evGW@r2SCAN gives C2I4O2Pt2 (space group No. 15) (at 4 GPa) a calculated band gap of 2.96 eV.

HSE gives Co4Ga3Al (space group No. 166) (at 4.5 GPa) a calculated band gap of 0.00 eV.

HSE06+D3(BJ) predicts that TiSn3S8 (space group P3m1) has a calculated band gap of 1.44 eV.

rSCAN predicts that SnBr2 (space group No. 62) (+1.5% uniaxial strain along [001]) has a calculated band gap of 2.72 eV. Experimentally, unstrained SnBr2 (Pnma) has a band gap of 3.5 eV (single crystal, 300 K, optical absorption).

HSE06+D3(BJ) gives Zr3S2Se2Te2 (space group No. 156) (on the lattice of Mo3S2Se2Te2) a calculated band gap of 0.00 eV.

optB86b-vdW predicts that C24H15F6O8BiS8 (space group No. 2) has a calculated band gap of 0.45 eV.

LDA gives CrIr3Ru2 (space group No. 38) a calculated band gap of 0.00 eV.

r2SCANh gives Y2MoO6 (space group Ccce) a calculated band gap of 3.36 eV.

GGA-PBEsol predicts that Ca5Au4Cd (space group P4/mmm) has a calculated band gap of 0.00 eV.

HSE predicts that Mg2CuAlS4 (space group No. 121) has a calculated band gap of 3.52 eV.

GLLB-SC predicts that Zn4TeSSe2 (space group No. 6) (Pm order with 62% unlike pairs) has a calculated band gap of 1.43 eV.

BLYP gives Ag2CoSiTe4 (space group No. 121) a calculated band gap of 0.00 eV.

HSE gives Ba4Pt (space group No. 221) (+1.5% biaxial strain in the (001) plane) a calculated band gap of 0.00 eV.

optPBE-vdW gives Co3PtCu4 (space group P2/m) a calculated band gap of 0.00 eV.

optB88-vdW gives TaW3Se8 (space group No. 25) (+1.6% biaxial strain in the (010) plane, other dimensions held) a calculated band gap of 0.00 eV.

BLYP gives ilmenite-type ZnSnO3 (space group No. 148) a calculated band gap of 0.95 eV. As measured, ZnSnO3 (R-3) has a band gap of 3.7 eV (powder, optical absorption).

HSE06+D3(BJ) predicts that GeAsSe (space group No. 52) (+2.25% biaxial strain in the (001) plane, other dimensions held) has a calculated band gap of 2.13 eV.

GGA-PBEsol predicts that Sn5S2SeTe2 (space group I4mm) (at 2 GPa) has a calculated band gap of 0.00 eV.

PBEsol+DMFT predicts that La2Ni2SnSiAs2 (space group No. 99) (-0.5% biaxial strain in the (001) plane) has a calculated band gap of 0.00 eV.

r²SCAN gives LaB4C4 (space group No. 187) a calculated band gap of 0.00 eV.

HSE gives TaPd (space group No. 221) a calculated band gap of 0.00 eV.

SCAN predicts that CrB3 (space group No. 166) has a calculated band gap of 0.00 eV.

HSE predicts that Pb5SnS6 (space group P2/m) has a calculated band gap of 0.51 eV.

BEEF-vdW predicts that Rb2SbSeCl5 (space group No. 107) (+3.38% shear strain between [110] and [001]) has a calculated band gap of 0.00 eV.